First-principles data

- Pt3Sn in Fm-3m: DFT (PBEsol) formation energy -0.24 eV per atom [expt.: Pt3Sn (Pm-3m): formation enthalpy = -200 kJ/mol, or -0.52 eV per atom (give or take 0.022, at 298 K, by direct calorimetry)]
- Al2GeSe in I-42d: DFT-LDA (remark: doubtful: it includes the strain energy of another functional's geometry) formation energy -0.34 eV per atom
- Hf2ReCo3 in P63/mmc: HSE06 hybrid DFT (remark: doubtful: it includes the strain energy of another functional's geometry) formation energy 0.03 eV per atom
- TiNbMn2 in P4/mmm: DFT (PBEsol) formation energy -0.25 eV per atom
- YTaO4 (yttrium tantalate) in P21: SevenNet-0+D3(BJ) (machine-learned potential) formation energy -3.27 eV per atom [expt.: YTaO4 (M' monoclinic, P2/c): formation enthalpy = -2067 kJ/mol, or -3.571 eV/atom (powder, 298 K, oxide melt solution calorimetry with literature oxide enthalpies)]
- ZrAu2Al in P63/mmc: r2SCAN meta-GGA formation energy -0.61 eV per atom
- Ga2Te2ClBr in Cm: DFT-LDA (remark: doubtful: it includes the strain energy of another functional's geometry) formation energy -0.65 eV per atom
- LaCu2Ga2 in P4/nmm: r2SCAN meta-GGA formation energy -0.48 eV per atom